{"compound": "tetragonal Au3Cu", "space_group": "I4/mmm", "system": "-2.4% (100) biaxial strain", "method": "PET-OMAD-S (machine-learned potential)", "remark": "without LO-TO splitting", "highest Γ-point phonon frequency [cm⁻¹]": 172}
{"compound": "pyrite-type SnO2", "space_group": "Pa-3", "system": "+0.75% [110]/[001] shear strain", "method": "PBEsol", "remark": "without LO-TO splitting", "highest Γ-point phonon frequency [cm⁻¹]": 631, "experiment": "unstrained SnO2 (rutile, P42/mnm): highest zone-centre phonon = 782 cm⁻¹ (single crystal, B2g)"}
{"compound": "L12 TiIr3", "space_group": "Pm-3m", "system": "at 20 GPa", "method": "CHGNet 0.3.0 (machine-learned potential)", "remark": "without LO-TO splitting", "highest Γ-point phonon frequency [cm⁻¹]": 185}
{"compound": "tetragonal AgCu2AsTe4", "space_group": "I-42m", "method": "r2SCAN", "remark": "without LO-TO splitting", "highest Γ-point phonon frequency [cm⁻¹]": 195}
{"compound": "tetragonal SrCa2Cd", "space_group": "P4mm", "method": "PBEsol", "remark": "without LO-TO splitting", "highest Γ-point phonon frequency [cm⁻¹]": 157}
{"compound": "triclinic PdSe2Br6", "space_group": "P-1", "system": "pressurized to 4 GPa", "method": "r2SCAN+D3(BJ)", "remark": "without LO-TO splitting", "highest Γ-point phonon frequency [cm⁻¹]": 289}
{"compound": "monoclinic In3GaPSb3", "space_group": "Pm", "method": "LDA", "remark": "without LO-TO splitting", "highest Γ-point phonon frequency [cm⁻¹]": 292}
{"compound": "rhombohedral MgVI4", "space_group": "R-3m", "system": "+3.6% uniaxial strain parallel to [11-20]", "method": "rVV10", "remark": "without LO-TO splitting", "highest Γ-point phonon frequency [cm⁻¹]": 262}
{"compound": "CdI2-type VI2", "space_group": "P-3m1", "system": "+1.5% uniaxial strain along [1-100]", "method": "rVV10", "remark": "without LO-TO splitting", "highest Γ-point phonon frequency [cm⁻¹]": 188}
{"compound": "monoclinic InGa3P3Sb", "space_group": "Pm", "method": "HSE06", "remark": "without LO-TO splitting", "highest Γ-point phonon frequency [cm⁻¹]": 350}
{"compound": "trigonal MgAs2O6", "space_group": "P-31m", "system": "-1.6% uniaxial strain parallel to [11-20]", "method": "HSE06", "remark": "without LO-TO splitting", "highest Γ-point phonon frequency [cm⁻¹]": 780}
{"compound": "CdScGaSe2Te2", "space_group": "C2", "method": "r2SCAN", "remark": "without LO-TO splitting", "highest Γ-point phonon frequency [cm⁻¹]": 278}
{"compound": "cubic Sc4P3Se", "space_group": "Pm-3m", "method": "r2SCAN", "remark": "without LO-TO splitting", "highest Γ-point phonon frequency [cm⁻¹]": 311}
{"compound": "ScRhZn4", "space_group": "F-43m", "system": "+1.2% uniaxial strain along [001]", "method": "r2SCAN", "remark": "without LO-TO splitting", "highest Γ-point phonon frequency [cm⁻¹]": 338}
{"compound": "cubic MgSc2Al", "space_group": "Fm-3m", "method": "r2SCAN", "remark": "without LO-TO splitting", "highest Γ-point phonon frequency [cm⁻¹]": 288}
{"compound": "rhombohedral Pb3Ge2SeTe4", "space_group": "R3m", "method": "PET-OMAD-S (machine-learned potential)", "remark": "without LO-TO splitting", "highest Γ-point phonon frequency [cm⁻¹]": 157}
{"compound": "tetragonal GeSi3", "space_group": "I-42d", "system": "-1.5% uniaxial strain parallel to [100]", "method": "LDA", "remark": "without LO-TO splitting", "highest Γ-point phonon frequency [cm⁻¹]": 507, "experiment": "Si0.75Ge0.25 (diamond-type random alloy, Fd-3m): highest zone-centre phonon = 502 cm⁻¹ (film, 300 K, Raman scattering)"}
{"compound": "cubic Nb3Au", "space_group": "Pm-3n", "method": "PET-MAD-S 1.6 (machine-learned potential)", "remark": "without LO-TO splitting", "highest Γ-point phonon frequency [cm⁻¹]": 269}
{"compound": "trigonal KCdSbCl6", "space_group": "P312", "method": "r2SCAN", "remark": "without LO-TO splitting", "highest Γ-point phonon frequency [cm⁻¹]": 248}
{"compound": "orthorhombic Ba2SnO4", "space_group": "Pbam", "method": "HSE06", "remark": "without LO-TO splitting", "highest Γ-point phonon frequency [cm⁻¹]": 594}
{"compound": "trigonal In4P2AsSb", "space_group": "P3m1", "method": "r2SCAN", "remark": "without LO-TO splitting", "highest Γ-point phonon frequency [cm⁻¹]": 318}
{"compound": "trigonal NbSnS2Se2", "space_group": "P-3m1", "method": "r2SCAN+D3(BJ)", "remark": "without LO-TO splitting", "highest Γ-point phonon frequency [cm⁻¹]": 367}
{"compound": "orthorhombic VPd", "space_group": "Pmma", "system": "+0.75% uniaxial strain parallel to [100]", "method": "optPBE-vdW", "remark": "without LO-TO splitting", "highest Γ-point phonon frequency [cm⁻¹]": 225}
{"compound": "tetragonal Nb2As", "space_group": "I4/mmm", "method": "HSE06", "remark": "without LO-TO splitting", "highest Γ-point phonon frequency [cm⁻¹]": 310}